We ran WC on SrSi2 (space group P4132) and found that its cell volume per atom is 22.9 Å3/atom. Experimentally, it has a volume of 23.04 Å³/atom (diffraction).
We ran MACE-MPA-0 (machine-learned potential) on CsI3 (space group I4/mmm) (remark: doubtful: it relaxed to a cell whose proportions differ from the given one's by over 8%) and found that its cell volume per atom is 49.8 Å3/atom. As measured, CsI3 (Pnma) has a volume of 47.45 Å³/atom (diffraction).